First-principles data

Li7NbO6 (space group R3) | DFT (PBEsol) | elastic constant C33: 178.1 GPa | elastic constant C44: 75.87 GPa | Poisson's ratio (Voigt–Reuss–Hill average): 0.250 | isotropic aggregate V_P: 7.555 km s⁻¹ | shear sound speed (polycrystalline): 4.361 km s⁻¹ | Debye characteristic temperature from elastic data: 689.6 K
CsPbBr2I (space group Amm2), -1.5% uniaxial strain along [100] | DFT (PBE) | reciprocal of the direction-averaged inverse hole effective mass: 0.199 m_e
Lu2S3 (space group R-3c), -2% uniaxial strain along [11-20] | DFT (PBEsol) | volume: 23.0 Å³ per atom
WAg (space group Cmmm, No. 65) | WC | DOS near E_F (about ±0.2 eV): 0.654 states/eV per atom | avg. Fermi velocity v_F: 5.616 10⁵ m/s
potassium thioantimonate (K3SbS4) (space group Cmc2_1, No. 36), -1% biaxial strain in the (001) plane | DFT-LDA | reciprocal of the direction-averaged inverse hole effective mass: 1.408 m_e
cadmium chloride (CdCl2) (space group Fm-3m, No. 225) | PBE0@PBE | theoretical bandgap: 3.55 eV [experiment: CdCl2 (R-3m): band gap 6.4 eV (single crystal, near-normal-incidence reflectance)]
Ti3Hf2Zr3Si8 (space group Pmm2, No. 25), on the lattice of Ti3Hf2Nb3Si8 | DFT (PBEsol) | DOS near E_F (about ±0.4 eV): 0.536 states/eV per atom
GaBAs2 (space group R3m, No. 160) | HSE06@PBE | theoretical direct band gap: 0.997 eV
In3Bi (space group Fm-3m, No. 225) | RPBE | DOS near E_F (about ±0.2 eV): 0.518 states/eV per atom
aluminum (Al), -2% uniaxial strain along [111] | EAM (force field) | E_strain: 2.170 meV/atom | uniaxial normal stress (compression negative): -2.293 GPa
Li2AuSn (space group F-43m, No. 216), at 6 GPa | PBEsol+D3(BJ) | DOS near E_F (about ±0.2 eV): 0.222 states/eV per atom | avg. Fermi velocity v_F: 11.35 10⁵ m/s
WSi3C4 (space group P3m1) | optB88-vdW | ΔE_f: 0.02 eV/atom
indium (In) (space group R-3m, No. 166) | DFT (PBE) | DOS near E_F (about ±0.4 eV): 0.463 states/eV per atom | max. Γ phonon freq. (computed cell): 125.6 cm⁻¹
Fe2Pd3 (space group I4/mmm, No. 139) | DFT (PBE) | magnetic moment per atom: 1.44 μ_B/atom
LaLi6Sc (space group R-3m, No. 166) | DFT (PBE) | lowest optical-branch frequency at the BZ center (negative for an imaginary mode): 27.43 cm⁻¹
TeSe (space group P3221), -0.8% biaxial strain in the (0001) plane | DFT-LDA | E_strain: 0.563 meV/atom | ⟨σ_∥⟩ (tension positive): -0.419 GPa